First-principles data

Calculations on cubic ordered In₀.₂₅Al₀.₇₅As (space group No. 215) with GW (G₀W₀@PBE) yield a calculated band gap E_g of 2.1 eV.
With LDA, we obtain for rock-salt quicklime (space group No. 225) (16 GPa) (remark: without LO-TO splitting) a highest optical phonon frequency at Γ of 365 cm^-1. In the lab, CaO (Fm-3m) at ambient pressure shows a highest zone-centre phonon of 311 cm⁻¹.
With GLLB-SC, we obtain for α-AlF3 (space group R-3c) (on the lattice of GaF3) (remark: doubtful) a reciprocal of the direction-averaged inverse hole effective mass of 1.244 m₀.
With PBEsol, we obtain for cubic Ta₃Mo (space group No. 225) a compression modulus of 226 GPa.
With PBE, we obtain for Mg2SeS (space group P4/mmm) an energy relative to the composition-weighted average of MgS and MgSe in their Fm3̄m forms of 22.40 meV/atom.
Calculations on cubic zirconium trialuminide (ZrAl₃) (space group No. 221) (fixed ZrIr₃ cell) with r²SCAN yield a C44 of 116.3 GPa, a Drude plasma energy ħω_p averaged over directions of 7.079 eV, a ρ_0λ averaged over transport directions of 9.304 10⁻¹⁶ Ω m², a ν_VRH of 0.237, a longitudinal sound velocity v_l (polycrystalline) of 8.005 km/s and a transverse wave speed c_T in a polycrystalline solid of 4.697 km/s. Experiment gives unstrained ZrAl3 (I4/mmm) a Poisson's ratio of 0.19 (single crystal).
Calculations on rhombohedral BTO (7.5 GPa) with PBEsol (remark: without LO-TO splitting) yield a highest optical phonon frequency at Γ of 508 cm^-1. In the lab, BaTiO3 (R3m) at ambient pressure shows a highest zone-centre phonon of 522 cm⁻¹ (single crystal, Raman scattering).
Calculations on monoclinic GaAl₂AsSb₂ (space group No. 8) with PBEsol yield a reciprocal of the direction-averaged inverse hole effective mass of 0.142 m₀, a G_VRH of 32.54 GPa, a Young's modulus (Voigt–Reuss–Hill average) of 82.33 GPa, a ν_VRH of 0.265 and a Vickers hardness H_V from an empirical formula of 4.914 GPa.